Computed values

compound, symmetry, case, theory, cell volume per atom [Å3/atom], measured
BaOSZn, Cmcm, under uniaxial strain of -1% in the [100] direction, PBEsol+U, 18.9, "unstrained BaOSZn (Cmcm): volume 19.47 Å³/atom (240 K, diffraction)"